Simulation summary

Crystal; Space group; System; Method; Remark; Result; experiment
ordered SnSe0.5S1.5; R-3m, No. 166; -; r²SCAN+rVV10; -; computed E_g^dir 1.043 eV; -
ordered Ge0.3Si0.7; Cm, No. 8; +4.5% shear strain between [001] and [010]; r2SCAN meta-GGA; -; computed E_gap 0.4 eV; Ge0.3Si0.7 (alloy, amorphous): optical gap = 1.55 eV (film, hydrogenated (a-Si1-xGex:H), glow discharge)
AgCdCoF6; P-31c; -; PBE+U; -; volume per atom 14 Å³/atom; -
Cr2VTe4; C2/m; -2% biaxial strain in the (001) plane; MACE-MPA-0 (machine-learned potential); -; "strain energy 6.085 meV atom⁻¹; direction-averaged in-plane stress σ_ip (positive for tension) -2.070 GPa"; -
K2CoAs2O7; P-42_1m, No. 113; -; PBE+U; -; "cell parameter a 8.355 angstrom; length of lattice vector c 5.892 angstrom"; -
SrTiO3 (strontium titanate); R3m, No. 160; +2.25% biaxial strain in the (11-20) plane; r²SCANh; doubtful: the cells may differ in a second way, such as a distortion that only some of them made, so their differences needn't come from the stated change; computed E_gap 3.5 eV; unstrained SrTiO3 (Pm-3m): band gap = 3.2 eV (bulk)
AuPb4; Ccce; -; DFT (PBEsol); -; "cell parameter a 6.902 angstrom; b lattice parameter 12.07 angstrom; length of lattice vector c 6.775 angstrom; density 12.07 g/cm³; mean nearest-neighbour distance 2.936 angstrom; shortest Au–neighbor distance in the first coordination shell 2.936 angstrom"; -
ZnN2H4Te; P21; -; DFT (PBEsol); -; electron effective mass 0.42 m0; -
CuHgSBr; Pmma, No. 51; -; DFT (PBE); -; "cell parameter a 10.13 angstrom; b lattice parameter 4.133 angstrom; length of lattice vector c 9.635 angstrom; density 6.194 g/cm³; mean nearest-neighbour distance 2.410 angstrom; shortest Cu–neighbor distance in the first coordination shell 2.278 angstrom"; "a = 10.009, b = 4.138, c = 9.184 Å (diffraction, on the paper's own axes); CuHgSBr (orthorhombic): density = 6.57 g/cm³ (298 K)"
As2Te3 (arsenic telluride); -; 2D sheet, +2.4% biaxial strain in its plane; GLLB-SC; -; electron effective mass 0.12 m0; -
SnSiGe2; R3m; -0.5% biaxial strain in the (10-10) plane; DFT (PBEsol); -; "density of states within about 0.2 eV of the Fermi energy 0.065 states/eV per atom; strain energy 0.595 meV atom⁻¹; direction-averaged in-plane stress σ_ip (positive for tension) -0.666 GPa"; -
HfRe2; P6_3/mmc, No. 194; +1.5% biaxial strain in the (0001) plane, other dimensions held; r2SCAN meta-GGA; -; computed E_gap 0.0 eV; unstrained HfRe2 (P63/mmc): band gap = 0 eV (a metal, no gap)
ordered SnW0.5Mo0.5Se4; Imm2, No. 44; +2.4% uniaxial strain along [001]; rev-vdW-DF2; -; computed E_gap 0.0 eV; -
NbMoS3Se; P3m1, No. 156; +1% uniaxial strain along [1-100]; PBE+D3(BJ); -; mean transverse strain ε_trans -0.190 %; -
ordered Mg0.75Cd0.125Zn0.125Se; Cmmm, No. 65; +0.5% biaxial strain in the (100) plane; CHGNet 0.3.0 (machine-learned potential); -; volume per atom 21 Å³/atom; -
Zr3NbMo2N6; Cm, No. 8; +1% biaxial strain in the (010) plane; PET-MAD-S 1.6 (machine-learned potential); -; volume per atom 12 Å³/atom; -